Simulation summary

Crystal  Symmetry  Functional  Result  experiment
Rh2O3(II)-type Fe2O3  Pbcn  HSE  calculated band gap 2.22 eV  Fe2O3 (R-3c): optical gap 2.15 eV (roughly, at room temperature, from the reflectance spectrum, on a powder)
Ti₃Fe₂Ru₄Si₃  Imm2  HISS+SOC  calculated band gap 1.44 eV  -
Ge₂SbTeSe₂  Pm  HISS+SOC  calculated band gap 0.00 eV  -
BeAg2SnTeS3  P1  BEEF-vdW  formation energy -0.40 eV per atom  -